Simulation summary

Crystal & Symmetry & System & measured & Theory & Calculated largest E_g near the Fermi energy [eV] & Calculated E_gap (HOMO-LUMO) [eV] \\
\hline
BaScAuS3 & P21/m & neutral sulfur monovacancy (next to 1 Au and 2 Sc), 48-atom cell & - & DFT-r2SCAN & 1.231 & 1.231 \\
palmierite-type Sr3V2O8 & - & - & optical gap 3.75 eV (powder, diffuse reflectance edge) & DD-RSH-CAM & 7.226 & 7.226 \\